First-principles data

r2SCAN gives Zr4N3 (Cmmm) (ε_biax = +1.2% in the (001) plane) an a-axis lattice constant of 6.556 angstrom, a cell length b of 9.278 angstrom, a unit cell dimension c of 3.238 angstrom, a ρ_calc of 6.861 g/cc, a nearest-neighbor distance averaged over all atoms of 2.275 angstrom and a shortest N–X distance (X in the first shell) of 2.260 angstrom. r2SCAN predicts that La4Zr3ScBi2Sb2 (C2) has an a-axis lattice constant of 6.343 angstrom, a cell length b of 17.35 angstrom, a unit cell dimension c of 6.342 angstrom, a ρ_calc of 7.309 g/cc, a nearest-neighbor distance averaged over all atoms of 3.152 angstrom and a lattice angle β of the conventional cell of 90.16 degrees. r2SCAN predicts that Ni2CuIn5 (Imm2) (under 4 GPa pressure) has an a-axis lattice constant of 3.025 angstrom, a cell length b of 4.209 angstrom, a unit cell dimension c of 23.40 angstrom, a ρ_calc of 8.415 g/cc, a nearest-neighbor distance averaged over all atoms of 2.676 angstrom and a shortest In–X distance (X in the first shell) of 2.594 angstrom. r2SCAN predicts that V2Ir3Zn (P4/mmm) (under 1.5 GPa pressure) has an a-axis lattice constant of 2.806 angstrom, a unit cell dimension c of 10.42 angstrom, a ρ_calc of 15.06 g/cc, a nearest-neighbor distance averaged over all atoms of 2.601 angstrom, a shortest Ir–X distance (X in the first shell) of 2.565 angstrom and a maximum first-shell Ir–neighbour separation r_max of 2.806 angstrom. r²SCAN+D3(BJ) gives C8H5NiS5 (P21) (under 1.5 GPa pressure) an a-axis lattice constant of 5.646 angstrom, a cell length b of 7.555 angstrom, a unit cell dimension c of 11.33 angstrom, a ρ_calc of 2.213 g/cc, a nearest-neighbor distance averaged over all atoms of 1.356 angstrom and a shortest Ni–X distance (X in the first shell) of 2.054 angstrom. Experimentally, C8H5NiS5 (P21) has a = 5.918, b = 7.933, c = 11.732 Å (293 K, X-ray diffraction, on the paper's own axes). r2SCAN gives PtCu3 (P4/nmm) (ε_biax = +2.4% in the (001) plane) an a-axis lattice constant of 2.789 angstrom, a ρ_calc of 12.80 g/cc, a nearest-neighbor distance averaged over all atoms of 2.504 angstrom, a shortest Pt–X distance (X in the first shell) of 2.611 angstrom, a maximum first-shell Pt–neighbour separation r_max of 2.824 angstrom and a strain along the (001) plane normal of -4.635 %. r2SCAN predicts that CaY2TiP4 (P2/m) has an a-axis lattice constant of 6.699 angstrom, a cell length b of 3.902 angstrom, a unit cell dimension c of 6.821 angstrom, a ρ_calc of 3.839 g/cc, a nearest-neighbor distance averaged over all atoms of 2.688 angstrom and a lattice angle β of the conventional cell of 109.0 degrees. r2SCAN gives CoPtPd2Si5 (P3m1) ([0001] axis strained uniaxially by -1.5%) an a-axis lattice constant of 3.758 angstrom, a unit cell dimension c of 11.17 angstrom, a ρ_calc of 7.379 g/cc, a nearest-neighbor distance averaged over all atoms of 2.342 angstrom, a shortest Co–X distance (X in the first shell) of 2.142 angstrom and a maximum first-shell Co–neighbour separation r_max of 2.636 angstrom. r2SCAN predicts that MgZn2HgSTe3 (Pm) has an a-axis lattice constant of 7.493 angstrom, a cell length b of 4.354 angstrom, a unit cell dimension c of 7.502 angstrom, a ρ_calc of 5.523 g/cc, a nearest-neighbor distance averaged over all atoms of 2.537 angstrom and a lattice angle β of the conventional cell of 108.8 degrees. HSE06 predicts that CuAgCdSiSe2Te2 (C2) has an a-axis lattice constant of 8.488 angstrom, a cell length b of 11.76 angstrom, a unit cell dimension c of 6.022 angstrom, a ρ_calc of 5.573 g/cc and a nearest-neighbor distance averaged over all atoms of 2.479 angstrom. HSE06 gives ordered Si0.5Ge0.4Sn0.1 (Imm2) an a-axis lattice constant of 3.981 angstrom, a cell length b of 3.986 angstrom, a unit cell dimension c of 28.24 angstrom, a ρ_calc of 4.074 g/cc, a nearest-neighbor distance averaged over all atoms of 2.421 angstrom and a shortest Si–X distance (X in the first shell) of 2.380 angstrom. r2SCAN gives AgBSe2 (C2/c) an a-axis lattice constant of 7.903 angstrom, a cell length b of 8.222 angstrom, a unit cell dimension c of 5.553 angstrom, a ρ_calc of 6.018 g/cc, a nearest-neighbor distance averaged over all atoms of 2.243 angstrom and a lattice angle β of the conventional cell of 122.2 degrees. r2SCAN predicts that Si7C (Pm) (under 10 GPa pressure) has an a-axis lattice constant of 5.896 angstrom, a cell length b of 3.516 angstrom, a unit cell dimension c of 6.170 angstrom, a ρ_calc of 2.708 g/cc, a nearest-neighbor distance averaged over all atoms of 2.085 angstrom and a shortest C–X distance (X in the first shell) of 1.897 angstrom. r²SCAN+rVV10 predicts that WMo2S2Se2Te2 (P3m1) has an a-axis lattice constant of 3.325 angstrom, a unit cell dimension c of 41.13 angstrom, a ρ_calc of 7.195 g/cc and a nearest-neighbor distance averaged over all atoms of 2.545 angstrom. HSE06+D3 predicts that Sn3Pt2S7Se3 (P3m1) has an a-axis lattice constant of 3.643 angstrom, a unit cell dimension c of 29.13 angstrom, a ρ_calc of 5.990 g/cc and a nearest-neighbor distance averaged over all atoms of 2.518 angstrom. HSE06 predicts that LiSeAsS (Cm) (ε_biax = +1% in the (100) plane) has an a-axis lattice constant of 5.407 angstrom, a cell length b of 5.359 angstrom, a unit cell dimension c of 5.734 angstrom, a ρ_calc of 3.864 g/cc, a nearest-neighbor distance averaged over all atoms of 2.362 angstrom and a shortest S–X distance (X in the first shell) of 2.176 angstrom. r2SCAN gives SiCoGe (Pnma) an a-axis lattice constant of 7.042 angstrom, a cell length b of 3.774 angstrom, a unit cell dimension c of 6.321 angstrom, a ρ_calc of 6.312 g/cc, a nearest-neighbor distance averaged over all atoms of 2.307 angstrom and a shortest Co–X distance (X in the first shell) of 2.259 angstrom. r2SCAN gives In4GaAlN3As3 (Cm) (at 5 GPa) an a-axis lattice constant of 6.412 angstrom, a cell length b of 11.07 angstrom, a unit cell dimension c of 6.274 angstrom, a ρ_calc of 6.133 g/cc, a nearest-neighbor distance averaged over all atoms of 2.136 angstrom and a shortest N–X distance (X in the first shell) of 1.929 angstrom. r2SCAN gives Rh3Ni3Ru2Al8 (P4/mmm) (ε_biax = -0.5% in the (001) plane) an a-axis lattice constant of 4.118 angstrom, a unit cell dimension c of 11.92 angstrom, a ρ_calc of 7.418 g/cc, a nearest-neighbor distance averaged over all atoms of 2.535 angstrom, a shortest Ni–X distance (X in the first shell) of 2.528 angstrom and a maximum first-shell Ni–neighbour separation r_max of 2.538 angstrom. r²SCAN+rVV10 predicts that ZrNb3Se8 (R-3m) (ε_biax = +1.2% in the (0001) plane) has an a-axis lattice constant of 7.205 angstrom, a unit cell dimension c of 19.17 angstrom, a ρ_calc of 5.792 g/cc, a nearest-neighbor distance averaged over all atoms of 2.624 angstrom, a shortest Se–X distance (X in the first shell) of 2.619 angstrom and a maximum first-shell Se–neighbour separation r_max of 2.673 angstrom. PBEsol gives B6P5Sb (Cm) an a-axis lattice constant of 17.07 angstrom, a cell length b of 3.279 angstrom, a unit cell dimension c of 5.695 angstrom, a ρ_calc of 3.773 g/cc, a nearest-neighbor distance averaged over all atoms of 1.967 angstrom and a lattice angle β of the conventional cell of 109.4 degrees. r²SCAN+D3(BJ) gives CH8N4O4Te (P-1) an a-axis lattice constant of 6.816 angstrom, a cell length b of 7.034 angstrom, a unit cell dimension c of 7.834 angstrom, a ρ_calc of 2.675 g/cc, a nearest-neighbor distance averaged over all atoms of 1.239 angstrom and a shortest N–X distance (X in the first shell) of 1.010 angstrom. r²SCAN+D3(BJ) predicts that Nb2Ta2S5Se3 (P3m1) (under 3 GPa pressure) has an a-axis lattice constant of 3.372 angstrom, a unit cell dimension c of 23.31 angstrom, a ρ_calc of 6.837 g/cc, a nearest-neighbor distance averaged over all atoms of 2.488 angstrom and an average of the 6 shortest interatomic distances from the Nb site of 2.519 angstrom. PBEsol gives Fe3AlN4 (R3m) (ε_biax = +2.4% in the (0001) plane) an a-axis lattice constant of 3.081 angstrom, a unit cell dimension c of 28.49 angstrom, a ρ_calc of 5.328 g/cc, a nearest-neighbor distance averaged over all atoms of 1.828 angstrom, a shortest Al–X distance (X in the first shell) of 1.855 angstrom and a maximum first-shell Al–neighbour separation r_max of 1.958 angstrom.